Within PET-OMat (a learned potential that was trained on PBE), at its own relaxed structure and not DFT's, B2 YRh is found to have an atomic volume of 20.2 Å^3/atom. Experimentally, YRh (Pm-3m) has a volume of 19.77 Å³/atom (diffraction).